Simulation summary

In the lab, unstrained VBO3 (R-3c) shows a saturation moment per atom of 0.362 μB (single crystal, static magnetisation).
Q: What does DFT-PBEsol give for calcite-type vanadium borate (biaxially strained by -0.5% in the (0001) plane)?
A: The net moment is 0.40 μB per atom.

Task: estimate the DFT-PBE result for BaPbHf2O6 [Amm2].
Answer: computed smallest direct gap 3.932 eV

Task: estimate the DFT-PBEsol result for Ga5AlP6 [C222] (-2.4% biaxial strain in the (001) plane).
Answer: lowest optical phonon at the zone centre (negative if imaginary) 92.81 cm⁻¹, mean electronic relative permittivity 10.14 and long-wavelength refractive index (mean over directions) 3.184

Task: estimate the PBE+D3 result for In2AlGaO6 [Cm] (+1.5% biaxial strain in the (001) plane).
Answer: computed smallest direct gap 1.997 eV

Q: What does PBE+D3 give for NaK2Cl3 [#156] (33% unlike-species pairs, P3m1 ordering) (remark: doubtful: it includes the strain energy of another functional's geometry)?
A: The energy relative to the P-3m1 order with 33% unlike pairs is 0.057 meV/atom.

Experiment gives Cd2BaP2 (P-3m1) a band gap of 1.51 eV (extrapolated with Varshni's formula, for 0 K, by photoluminescence).
Q: What does GW (G₀W₀@PBE) give for Cd2BaP2 [#164]?
A: The computed band gap is 1.14 eV.

As measured, unstrained Co5Y (CaCu5 type, P6/mmm) has an ordered moment of 1.74 μB (for Co, neutron diffraction).
Task: estimate the vdW-DF-C09 result for CaCu5-type Co5Y (biaxially strained by -0.5% in the (0001) plane).
Answer: density of states within about 0.2 eV of the Fermi level 1.642 states/eV per atom, spin polarisation near the Fermi level -68.62 % and largest spin moment on one atom 1.361 μB

Task: estimate the MACE-MPA-0 (machine-learned potential) result for Cd3MnO4 [Pm-3m].
Answer: volume 13.2 Å³ per atom